With r2SCAN+U, we obtain for monoclinic Cu₂BiO₄ in P2/m, #10 a formation enthalpy of -0.76 eV/atom.
Calculations on monoclinic V₂Cu₂O₇ in P2₁/c, #14 with r2SCAN+U yield a K0 of 56 GPa. Measurements on V2Cu2O7 (C2/c) find a bulk modulus of 53.9 GPa (single crystal, single-crystal X-ray diffraction in helium).
With the Boltzmann equation for a metal (r2SCAN, scaled by Ziman's formula, with PBEsol's spin-orbit correction), we obtain for rhombohedral Al₇Hf₆ in R3̄m, #166 a ρph(77 K) from Ziman's formula (r2SCAN, with any SOC correction) of 7.53 μΩ cm.
Calculations on monoclinic Al₂Sr₃P₄ in C2/c, #15 with r2SCAN+rVV10 yield a ρ of 3.30 g/cc, an E_hull (compound itself excluded from the hull) of -50 meV/atom and a cohesive energy of 4.25 eV/atom.
Calculations on tetragonal AlTcSi in P4/nmm, #129 with HSE06 with spin-orbit coupling where it matters, at 300 K yield a HSE06 electron DOS mass of 2.04 m_0.
Calculations on Pb5MnTi4O15 in P4 with r2SCAN yield a G of 45 GPa and a Young's modulus E of 112 GPa.
With Boltzmann equation in PET-MAD, on a structure that the potential relaxed and DFT didn't, we obtain for cubic PtHfSi in F4̄3m, #216 (temperature: 300) a direction-averaged lattice thermal conductivity at room temperature from the phonon BTE with a machine-learning interatomic potential of 29.14 W/m-K, a largest principal value of the lattice thermal conductivity tensor at room temperature (machine learning interatomic potential, phonon BTE) of 29.14 W/m-K, a LTC in the most thermally resistive direction at room temperature from the phonon Boltzmann equation with MLIP force constants of 29.14 W/m-K, a MLIP-based Boltzmann-transport lattice thermal conductivity anisotropy (highest/lowest direction) at room temperature of 1.00, an average lattice thermal conductivity without isotope scattering at room temperature from the Boltzmann transport equation with a machine-learned interatomic potential of 30.36 W/m-K and a MLIP-BTE average phonon linewidth normalized by frequency at room temperature of 0.18 %.
With r2SCAN, we obtain for monoclinic Pd₃NiO₈ in C2/m, #12 a ρ of 7.02 g/cc, an E_hull (compound itself excluded from the hull) of 42 meV/atom and a cohesive energy of 3.83 eV/atom.
With r2SCAN+U, we obtain for tetragonal CuO in P4/mbm, #127 a total magnetic moment per atom of 0.25 μB/atom.
With PBEsol, we obtain for TiCoB in Cmcm a total magnetic moment per atom of 0.45 μB/atom.
With HSE06+D3, we obtain for monoclinic ScSb₃Te₆ in C2/m, #12 (remark: without spin-orbit coupling) a calculated energy gap of 0.48 eV.
With r2SCAN, we obtain for tetragonal WNb₂O₃ in P4/mmm, #123 a maximum magnetic moment on an individual atom of 0.18 μB, a saturation magnetisation μ_0M_s of 0.00 T, an unsigned degree of spin polarisation at EF of 0.00 % and an energy of the lowest non-ferromagnetic order relative to the ferromagnetic state of -6 meV per magnetic atom.
With HSE06, we obtain for rhombohedral Cu₃LiK₆Si₂As₆ in R32, #155 a calculated energy gap of 0.71 eV.
With r2SCAN+rVV10, we obtain for HgC6 in P6/mmm an atomic volume of 14.7 Å^3/atom.
With r2SCAN, we obtain for cubic Os₂Y in Fd3̄m, #227 an atomic volume of 17.9 Å^3/atom.
Calculations on orthorhombic BaB₂C₁₆ in Cmmm, #65 with r2SCAN, at 300 K with vibrations yield a V(300 K) from r2SCAN with phonon contributions of 13.92 Å^3/atom.
With Boltzmann equation in r2SCAN+U, we obtain for K15NaNi8O16 in Cm (temperature: 300) an average phonon linewidth-to-frequency ratio at room temperature from the Boltzmann transport equation with r2SCAN+U of 8.66 %.
Calculations on cubic W₃Ni₂Cs₂O₁₂ in P2₁3, #198 (temperature: 300) with r2SCAN yield a τ_4ph⁻¹/τ_tot⁻¹ for heat-carrying modes (r2SCAN-BTE, T = 300 K) of 22.0 % and a phonon mean-free-path at a normalised accumulated thermal conductivity of 0.5 at room temperature (Peierls–Boltzmann equation, r²SCAN) of 22.1 nm.
Calculations on rhombohedral SnPbO₃ in R3̄, #148 with r2SCAN+rVV10 yield a total magnetic moment per atom of 0.00 μB/atom.
With HSE06, we obtain for orthorhombic BeSiO₃ in Ibam, #72 (temperature: 300, grain: 20) a κL,c (300 K, BTE, HSE06) of 30.39 W/m-K.
With r2SCAN, we obtain for rhombohedral SnIn₃O₆(213̄4) in R3̄, #148 a work function Φ of 4.18 eV.
With Boltzmann equation in PET-MAD, on a structure that the potential relaxed and DFT didn't, we obtain for LBO (LiB3O5) in Pna21 (temperature: 300) a direction-averaged lattice thermal conductivity at room temperature from the phonon BTE with a machine-learning interatomic potential of 4.74 W/m-K, an average lattice thermal conductivity without isotope scattering at room temperature from the Boltzmann transport equation with a machine-learned interatomic potential of 4.83 W/m-K, a MLIP-BTE average phonon linewidth normalized by frequency at room temperature of 1.60 %, a wave-like tunneling fraction of κL at room temperature from the Boltzmann transport equation with a machine learning potential of 13.00 %, a four-phonon scattering fraction for heat-carrying phonons at room temperature (BTE, MLIP) of 9.0 % and a phonon mean free path at 50% cumulative lattice thermal conductivity at room temperature (BTE, machine-learning potential) of 17.8 nm. Experimentally, it has a thermal conductivity of 3.5 W/(m K) (single crystal).
With r2SCAN, we obtain for hexagonal Sn₂Rh₃Sb in P6̄2m, #189 an atomic volume of 19.6 Å^3/atom.
Calculations on cubic RaS in Fm3̄m, #225 (temperature: 300) with r2SCAN yield a largest eigenvalue of κ_lat (r2SCAN, phonon BTE, T = 300 K) of 6.53 W/m-K, a direction-averaged phonon thermal conductivity of the isotopically pure crystal at room temperature from the Boltzmann transport equation with r2SCAN of 6.53 W/m-K, a τ_4ph⁻¹/τ_tot⁻¹ for heat-carrying modes (r2SCAN-BTE, T = 300 K) of 19.6 %, a phonon mean-free-path at a normalised accumulated thermal conductivity of 0.5 at room temperature (Peierls–Boltzmann equation, r²SCAN) of 148.3 nm, a r2SCAN-BTE κl ∥ a at room temperature of 6.53 W/m-K and a κ_lat,b (300 K, BTE, r2SCAN) of 6.53 W/m-K.